{"compound": "orthorhombic As3 In5 S3", "space_group": "Pmm2", "method": "DFT-r2SCAN", "volume [Å³ per atom]": 29}
{"compound": "monoclinic Ag1 Al1 P2 Se6", "space_group": "C2", "method": "DFT-HSE06", "computed band gap [eV]": 2.0, "experiment": "Ag1 Al1 P2 Se6 (monoclinic): band gap 2.42 eV"}
{"compound": "triclinic O8 P2 Sr1 V1 Zn1", "space_group": "P-1", "method": "r²SCAN+U", "density [g/cm³]": 4.16, "energy above competing phases [meV/atom]": 26}
{"compound": "monoclinic Co2 Fe8 Si1", "space_group": "C2/m", "method": "r²SCAN+DMFT at 600 K with a fixed double counting, paramagnetic, with an assumed rate for phonons", "resistivity at 600 K by DMFT [μΩ cm]": 99, "Seebeck coefficient at 600 K by DMFT [μV/K]": -1.1}
{"compound": "hexagonal C1 In1 V2", "space_group": "P63/mmc", "method": "phonons alone in r²SCAN, at 300 K", "mean free path of electrons at 300 K in r2SCAN, with any correction for spin-orbit coupling [nm]": 5.4, "phonon-limited resistivity at 300 K in r2SCAN, with any correction for spin-orbit coupling [μΩ cm]": 26.68}
{"compound": "monoclinic ordered In0.75Al0.25N", "space_group": "Cm", "method": "Meep, on r²SCAN with the gap of HSE06", "efficiency of a flat lens's zone at 532 nm [%]": 23.8}
{"compound": "tetragonal ordered Mg0.75Zn0.25Te", "space_group": "I-42m", "system": "temperature: 300", "method": "DFT-r2SCAN", "lattice thermal conductivity in its best direction at 300 K by the Boltzmann equation in r2SCAN [W/(m K)]": 12.12, "mean lattice thermal conductivity with one isotope of each element at 300 K by the Boltzmann equation in r2SCAN [W/(m K)]": 12.49, "share of the heat-carrying phonons' scattering that is by four-phonon collisions at 300 K by the Boltzmann equation in r2SCAN [%]": 17.4, "free path beyond which half of the heat is carried at 300 K by the Boltzmann equation in r2SCAN [nm]": 239.7, "lattice thermal conductivity along a at 300 K by the Boltzmann equation in r2SCAN [W/(m K)]": 12.12, "lattice thermal conductivity along b at 300 K by the Boltzmann equation in r2SCAN [W/(m K)]": 12.12}
{"compound": "tetragonal Ga4 Ge1 Sb2 Se1", "space_group": "I-42m", "method": "DFT-r2SCAN", "density-of-states mass of the electrons [mₑ]": 0.04, "density-of-states mass of the holes [mₑ]": 1.08, "electrons' least distance to the next band, among the states near their edge [eV]": 1.07, "electron mass in the lightest direction [mₑ]": 0.05, "electron mass in the heaviest direction [mₑ]": 0.05, "distance from the electrons' edge to the other spin's [eV]": 0.00}
{"compound": "rhombohedral In1 Sb1 Te3", "space_group": "R3m", "method": "a fit to the RPA's screening (on r²SCAN's bands)", "inverse range of the screening [Å⁻¹]": 1.13}
{"compound": "CaHf3N4", "space_group": "R-3m", "method": "DFT-r2SCAN", "net moment [μB per atom]": 0.0}
{"compound": "rhombohedral Na2 Nb4 O11", "space_group": "R-3c", "method": "r²SCANh", "computed band gap [eV]": 4.0, "experiment": "Na2 Nb4 O11 (C2/c): band gap 3.6 eV (powder)"}
{"compound": "tetragonal B1 W2(112) surface", "space_group": "I4/mcm", "method": "DFT-r2SCAN", "work function [eV]": 4.2}
{"compound": "tetragonal Al1 Pd4", "space_group": "I4/m", "method": "r²SCAN, from the Fermi surface", "mean plasma frequency [eV]": 4.62}
{"compound": "orthorhombic Pd1 Sc1 Zn1", "space_group": "Cmcm", "method": "Meep, on r²SCAN", "wire-grid extinction ratio at 365 nm [dB]": 22.1, "wire-grid transmittance at 365 nm [%]": 65}
{"compound": "hexagonal La1 Rh1 Sn1", "space_group": "P-62m", "method": "DFT-r2SCAN", "density [g/cm³]": 8.66, "energy above competing phases [meV/atom]": -56, "cohesive energy [eV/atom]": 5.15, "states at Fermi level [per eV per atom]": 0.83}
{"compound": "corundum-type Ti2O3", "system": "wavelength: 1240, thickness: 10", "method": "DFT-r2SCAN", "reflectance at 1240 nm [%]": 60, "plasmonic quality −ε1/ε2 at 1240 nm": 0.00, "lightness L*": 82, "redness a*": -13, "yellowness b*": 21, "chroma C*": 24}
{"compound": "rhombohedral Ge1 S1 Tl1", "space_group": "R-3m", "method": "vdW-DF3-opt2", "density [g/cm³]": 6.40, "energy above competing phases [meV/atom]": 270, "states at Fermi level [per eV per atom]": 0.01}
{"compound": "Er3Co2Ge4", "space_group": "C2/m", "method": "r²SCAN, for the best-conducting or the mean polarisation", "remark": "above a zero of ε1 at 1.18 eV that is too damped to count", "energy of the lowest plasmon for the best-conducting or the mean polarisation [eV]": 16.47}
{"compound": "cubic ordered Ge0.125Si0.875", "space_group": "P-43m", "system": "wavelength: 940, thickness: 800, diameter: 10, bias: 2.8, gap: HSE06, bands: hse06, shift: 0.29", "method": "HSE06, with r²SCAN's spin-orbit correction and a shift set by hand", "remark": "with an input set by hand", "computed band gap in the photodiode [eV]": 1.22}
{"compound": "cubic Ga5 O12 Sc3", "space_group": "Ia-3d", "method": "DFT-r2SCAN", "volume [Å³ per atom]": 11}
{"compound": "pyrite-type PtBi2(210) surface", "method": "DFT-r2SCAN", "surface energy [J/m²]": 0.7}
{"compound": "Mg3ZnSe4", "space_group": "P-43m", "system": "(210) surface", "method": "DFT-r2SCAN", "surface energy [J/m²]": 0.8}
{"compound": "DyTaO4", "space_group": "C2/c", "method": "DFT-HSE06", "energy of formation [eV per atom]": -3.4}
{"compound": "tetragonal Mo1 O6 Sc2", "space_group": "P42/mnm", "method": "Boltzmann equation in the hybrid HSE06", "share of the lattice thermal conductivity that is tunnelling between modes at 300 K by the Boltzmann equation in HSE06 [%]": 17.52, "ratio of the best direction's lattice thermal conductivity to the worst's at 300 K by the Boltzmann equation in HSE06": 1.01, "lattice thermal conductivity in its worst direction at 300 K by the Boltzmann equation in HSE06 [W/(m K)]": 5.05, "mean width of the phonons, as a share of their frequency, at 300 K by the Boltzmann equation in HSE06 [%]": 5.50, "mean lattice thermal conductivity in HSE06 at 300 K [W/(m K)]": 5.07}
{"compound": "orthorhombic Au2 Ba1 S4 Sn1", "space_group": "C2221", "method": "r²SCAN+rVV10", "net moment [μB per atom]": 0.0}
{"compound": "orthorhombic Hf1 O6 V2", "space_group": "Pmn21", "method": "r²SCAN+U", "energy of formation [eV per atom]": -2.9}
{"compound": "hexagonal Pt1 Sr1 Zn4", "space_group": "P-6m2", "method": "G0W0 from r²SCAN", "lifetime of electrons at 2 eV by G0W0 [fs]": 5.92, "inelastic mean free path of electrons at 2 eV by G0W0 [nm]": 4.8, "inelastic mean free path of electrons at 5 eV by G0W0 [nm]": 1.3, "lifetime of holes at 2 eV by G0W0 [fs]": 7.2, "inelastic mean free path of holes at 2 eV by G0W0 [nm]": 3.1}
{"compound": "orthorhombic Cl3 K1 Mn1(010) surface", "space_group": "Pnma", "method": "r²SCAN+rVV10", "surface energy [J/m²]": 0.4}
{"compound": "monoclinic Cu2 Hg1 O4", "space_group": "C2/m", "method": "Meep, on r²SCAN with the gap of HSE06", "wire-grid extinction ratio at 365 nm [dB]": 13.6, "wire-grid transmittance at 365 nm [%]": 76}
{"compound": "trigonal N1 O1 Ti6", "space_group": "P-31c", "method": "DFT-r2SCAN", "computed band gap [eV]": 0.0}
{"compound": "Lu2MnSe4", "space_group": "Fd-3m", "method": "DFT-r2SCAN", "largest atomic moment [μB]": 4.35, "magnetisation [T]": 0.00, "lead of parallel spins over the best other order [meV per magnetic atom]": -5}
{"compound": "trigonal Gd1 O6 Sb1 Ti1", "space_group": "P312", "system": "temperature: 300, mass of: Sb, mass: 180.9", "method": "Boltzmann equation in r²SCAN, with Sb's mass set to 180.9", "mean width of the phonons, as a share of their frequency, at 300 K by the Boltzmann equation in r2SCAN, with one element's mass changed [%]": 1.73, "share of the lattice thermal conductivity that is tunnelling between modes at 300 K by the Boltzmann equation in r2SCAN, with one element's mass changed [%]": 3.36, "share of the heat-carrying phonons' scattering that is by four-phonon collisions at 300 K by the Boltzmann equation in r2SCAN, with one element's mass changed [%]": 4.2, "free path beyond which half of the heat is carried at 300 K by the Boltzmann equation in r2SCAN, with one element's mass changed [nm]": 37.7}